DFT results

Bi2CdS4 in C2/m by revPBE → volume 27.4 Å^3/atom
chalcopyrite AgAlSe2 in I-42d, #122 by optB88-vdW → volume 25.1 Å^3/atom; vs experiment: volume = 23.83 Å³/atom (diffraction)